First-principles data

Ba2MnVO6 in Pmm2, no. 25, -3% (001) biaxial strain by PBEsol → lattice constant a 3.797 Å, lattice constant b 7.488 Å, lattice constant c 4.103 Å, density 6.783 g/cm³, mean distance to the nearest neighbour 2.023 Å, shortest distance from Mn to its first shell of neighbours 1.899 Å
PbZrO3 in P4mm, no. 99 by PBE → volume 15.1 Å³ per atom [experiment: PbZrO3 (Pbam): volume 14.25 Å³/atom (300 K, diffraction)]
Ni4Bi3Sb in P-3m1, P-3m1 order with 50% unlike pairs by PBE (remark: doubtful: it includes the strain energy of another functional's geometry) → formation energy -0.07 eV per atom
ordered ReW0.5Mo0.5Te4 in Pm, no. 6, pressure: 6 GPa by PBE+D3(BJ) → lattice constant a 6.222 Å, lattice constant b 3.360 Å, lattice constant c 12.87 Å, density 10.40 g/cm³, mean distance to the nearest neighbour 2.673 Å, shortest distance from Te to its first shell of neighbours 2.635 Å